Calculated properties

lithium fluoride in Fm-3m / HSE06 / formation energy per atom: -3.06 eV per atom [measured: formation enthalpy -616 kJ/mol (rock salt)]
GdAlO3 perovskite in Pnma / HSEsol / computed minimum direct band gap: 6.87 eV [measured: optical gap 7.08 eV (host exciton energy)]
PbBi<sub>2</sub>S<sub>4</sub> in Pnma / HSE06+D3 / formation energy per atom: -0.49 eV per atom
magnesium chromite in Fd-3m / RPBE / formation energy per atom: -2.09 eV per atom [measured: formation enthalpy -1777.8 kJ/mol (spinel, 298 K)]